DFT results

Within AM05, In (indium) (space group I4/mmm, no. 139) (+1% axial strain in the [100] direction) (remark: doubtful) is found to have an E_strained − E_unstrained of -0.486 meV per atom. SrSi2 (strontium disilicide) (space group P-3m1, no. 164) was studied in WC, where its θ_D from the mean sound velocity equals 369.4 K. In the lab, SrSi2 (P4332) shows a Debye temperature of 380 K (polycrystal, from elastic constants, quoted from Hashimoto et al.). K4H3I (space group Pm-3m, no. 221) was studied in DFT-LDA (remark: doubtful: the cell and its end members may not have kept one structure), where its ΔH_mix relative to KI (Fm-3m) and KH (Fm-3m) equals 152.4 meV per atom. rock-salt niobium monocarbide (space group Fm-3m, no. 225) was studied in GGA-PBEsol, where its a equals 4.448 angstrom, its mass density equals 7.918 g/cc and its mean nearest-neighbour distance equals 2.224 angstrom. When NbC (Fm-3m) is measured, a = 4.47 Å (face centered cubic) and the density is 7.82 g/cm³ (cubic, theoretical (fully dense)). Co2HfSi2 (space group I4/mmm, no. 139) was studied in GGA-PBEsol, where its mean atomic volume equals 13.0 Å³/atom. ordered ZnS0.5Se0.5 (space group P3m1, no. 156) was studied in GGA-PBEsol, where its mean atomic volume equals 20.7 Å³/atom. CuAu-ordered GaAlN2 (space group P-4m2) was studied in HSE06@PBE, where its calculated bandgap energy equals 4.18 eV. Within r²SCAN, RhO2 (rhodium dioxide) (space group P42/mnm, no. 136) ((110) biaxial strain, ε = -1.5%) is found to have a DOS within ~0.2 eV of E_F of 0.584 states/eV per atom, a Drude plasma energy ħω_p averaged over directions of 3.704 eV, a ρ_0λ averaged over transport directions of 11.24 10⁻¹⁶ Ω m², an E_strained − E_unstrained of 9.705 meV per atom and a mean in-plane normal stress in the tension-positive convention of -10.39 GPa. Within PET-OMat-S (machine-learned potential), NaZnGe (space group P4/nmm) (remark: without LO-TO splitting) is found to have a top zone-centre optical mode of 182 cm⁻¹. Within DFT-LDA, zinc-blende GaP (space group F-43m) is found to have a mean atomic volume of 20.1 Å³/atom. Measurements on GaP (F-43m) find a volume of 20.24 Å³/atom (diffraction). HfTaCN (space group P4/mmm, no. 123) was studied in PET-OMAD-S (machine-learned potential), where its bulk modulus B equals 272 GPa. NaCl-type calcium sulfide (-2% axial strain in the [001] direction) was studied in PBE0@PBE, where its calculated E_g (direct) equals 5.044 eV. In experiments on unstrained CaS (NaCl type, Fm-3m), the smallest direct gap is 5.34 eV (single crystal, 2 K, direct gap at X point).